Computed values

Zn$_3$P$_2$O$_8$ (P$\bar{1}$, triclinic), ε_[010] = -1.5%, uniaxial | HSE | a-axis lattice constant 4.973 angstrom | cell length b 5.104 angstrom | unit-cell parameter c 6.594 angstrom | density ρ 4.333 g/cm3 | ⟨d$_{NN}$⟩ 1.631 angstrom | shortest P–neighbor distance in the first coordination shell 1.520 angstrom [experimental value: unstrained Zn3P2O8 (monoclinic, C2/c): density 3.83 g/cm³]
rhombohedral BN | DD-RSH-CAM | calculated energy band gap 6.68 eV [experimental value: optical gap 5.95 eV (3-layer polytype, 8 K, micro-photoluminescence)]
SnHgCu2Te4 (I-4) | GGA-PBEsol | enthalpy of formation -0.13 eV/atom
Pb$_3$CdSnS$_5$ (R3m, rhombohedral) | AK13 | calculated energy band gap 1.38 eV
In$_2$TeSe (P$\bar{3}$m1, trigonal) | BEEF-vdW | cell volume per atom 36.5 Å³ per atom
Cd$_3$HgZn$_4$S$_8$ (R3m, rhombohedral) | r²SCAN | average electron effective mass 0.16 mₑ
Mg$_2$Pb$_5$S$_5$Se$_2$ (R3m, rhombohedral) | GGA-PBEsol | cell volume per atom 24.1 Å³ per atom
InGa4P2As3 (Imm2), -1.5% biaxial strain in the (001) plane | r²SCAN | m$_h$* (harmonic average over directions) 0.165 mₑ | E(ε) − E(0) 4.124 meV per atom | mean in-plane normal stress in the tension-positive convention -1.927 GPa